Simulation summary

When AlGa4As2Sb3 [No. 44] (-2% isotropic strain within the (100) plane) is calculated with r²SCAN, the E_strain is 9.304 meV/atom and the direction-averaged in-plane stress σip (positive for tension) is -2.782 GPa.
When 9R-BaGeO3 is calculated with BLYP, the heat of formation is -2.25 eV/atom.
When C3H12BN [No. 160] is calculated with CAM-B3LYP, the calculated lowest direct bandgap is 11.32 eV.
We ran r²SCAN+rVV10 on Cu6InGe (copper indium germanide) [No. 123] and found that its atomic volume is 12.9 Å3/atom.
When YCoFeGe2 (yttrium cobalt iron germanide) [No. 119] is calculated with AM05, the heat of formation is -0.62 eV/atom.
When rhombohedral perovskite NbKO3 ([11-20], [1-100] shear strain component = +2.25%) is calculated with r²SCAN, the effective mass of electrons is 0.67 m_e.
We ran r²SCAN on RbAlS2 (rubidium aluminum sulfide) [No. 15] and found that its hole effective mass (harmonic mean over directions) is 1.677 m_e, its median optical excitation energy is 7.829 eV and its relative energy vs. the Immm polymorph is -19.14 meV/atom.
When KMnSb (potassium manganese antimonide) [No. 129] is calculated with PBEsol+U+SOC, the highest spin moment of any atom is 4.353 μB and the maximum on-site orbital magnetic moment (absolute value) is 0.024 μB. Experimentally, it has an ordered moment of 4.1 μB (powder, for Mn, 11 K, neutron diffraction).